Calculated properties

| Compound | Space group | Case | Theory | Remark | Computed bandgap energy [eV] | observed |
|---|---|---|---|---|---|---|
| 1T-TiS2 | P-3m1 | +2% biaxial strain in the (0001) plane, other dimensions held | HSE | - | 0.74 | unstrained TiS2 (C6 (CdI2 type), P-3m1): optical gap 0.7 eV (298 K, near-stoichiometric, slightly Ti-rich) |
| Ru<sub>5</sub>Ir | R32 | - | AM05 | - | 0.00 | - |
| HfSnO<sub>4</sub> | R-3m | - | GW (G0W0 from PBE) | - | 3.17 | - |
| K<sub>2</sub>SeBr<sub>6</sub> | Fm-3m | [111] axis strained uniaxially by +1% | GGA-PBE | - | 1.65 | - |
| MoV<sub>3</sub>O<sub>8</sub> | C2/m | (001) biaxial strain, ε = +1.5% | HSE | - | 0.00 | - |
| Sn2InNbO6 | Amm2 | - | TPSS | - | 2.07 | - |
| ordered Sn<sub>0.5</sub>Si<sub>1.5</sub>GeC | Pm | (010) biaxial strain, ε = -1.6% | GGA-PBEsol | - | 0.00 | - |
| Sn<sub>3</sub>N<sub>4</sub> | I-43d | - | HSE06@PBE | - | 0.62 | Sn3N4 (γ, spinel, Fd-3m): band gap 1.55 eV |
| LuTaO4 | P-4m2 | at 6 GPa | HSE06@PBE | - | 4.50 | - |
| K2BiSbTe4 | C2/m | - | PBE0 | - | 1.94 | - |
| 1T-HfS2 | P-3m1 | - | HSE | - | 1.84 | band gap 1.96 eV |
| CuPt-ordered In<sub>0.5</sub>Ga<sub>0.5</sub>P | - | - | HSE06@PBE | - | 1.19 | band gap 1.85 eV (CuPt-ordered, 298 K, ordered alloy, smallest gap observed) |
| tetragonal PbTiO<sub>3</sub> | - | - | PW91 | doubtful: it relaxed to a cell whose proportions differ from the given one's by over 8% | 1.80 | - |
| CsCl-type RhMg | Pm-3m | - | PBEsol+SOC | - | 0.00 | - |
| TiCoPtAl | Pmmm | - | r²SCAN | - | 0.00 | - |
| Mg<sub>3</sub>CdZn<sub>2</sub>Se<sub>6</sub> | P3m1 | - | HSE06@PBE | - | 2.05 | - |
| ordered Mg<sub>0.2</sub>Zn<sub>0.8</sub>O | I-4m2 | (100) biaxial strain, ε = -1.5% | GGA-PBE | - | 1.03 | Mg0.2Zn0.8O (wurtzite, P63mc): band gap 3.58 eV (film, 300 K, UV-Vis transmittance and reflectance) |
| wurtzite ZnS | - | (0001) biaxial strain, ε = +2% | PBE0@PBE | - | 3.97 | unstrained ZnS (2H, P63mc): band gap 3.91 eV (2 K, gap at Gamma) |
| ordered Hf<sub>0.25</sub>Ti<sub>0.75</sub>O<sub>2</sub> | Cm | [001], [010] shear strain component = +3.6% | LDA | - | 2.79 | - |
| ordered Ga<sub>0.5</sub>Al<sub>0.5</sub>As | Cm | (001) biaxial strain, ε<sub>∥</sub> = +2%, ε<sub>⊥</sub> = 0 | GGA-PBEsol | - | 0.58 | - |
| TiRuWN<sub>3</sub> | Pm | lattice parameters set to TiTaWN<sub>3</sub> values | GGA-PBEsol | - | 0.00 | - |
| Sr<sub>2</sub>HfMnO<sub>6</sub> | P4/mmm | [100] axis strained uniaxially by +1.5% | GGA-PBE | not the ground state | 0.00 | - |
| WMo3S8 | Pmm2 | - | vdW-DF-C09 | - | 0.85 | - |
| Al<sub>2</sub>AsPO<sub>8</sub> | I-4 | (001) biaxial strain, ε<sub>∥</sub> = +2.4%, ε<sub>⊥</sub> = 0 | GGA-PBEsol | - | 4.56 | - |
| Cd<sub>2</sub>HgTe<sub>3</sub> | P3m1 | [1-100], [11-20] shear strain component = +2.25% | r²SCAN | - | 0.34 | - |
| Mn<sub>2</sub>Ni<sub>4</sub>TlGa | R-3m | - | vdW-DF-cx | - | 0.00 | - |
| Hf3Si3N8 | R-3m | - | LDA | - | 1.23 | - |
| ordered W<sub>0.5</sub>Mo<sub>0.5</sub>SSe | Pm | [100] axis strained uniaxially by +4.5% | PBE0 | - | 1.87 | W0.5Mo0.5SSe (alloy, P63/mmc): optical gap 1.74 eV (nanostructure, UV-Vis absorbance) |
| Ta2Nb3C5 | R-3m | - | GGA-PBE | - | 0.00 | - |
| Al2GeSiO7 | Cm | - | GW (G0W0 from PBE) | - | 6.22 | - |
| ordered SrZr<sub>0.5</sub>Ti<sub>0.5</sub>O<sub>3</sub> | Fm-3m | - | GGA-PBEsol | - | 2.41 | - |
| Mg<sub>2</sub>ZnO<sub>3</sub> | P-3m1 | (0001) biaxial strain, ε = +1.5% | HSE06@PBE | - | 4.83 | - |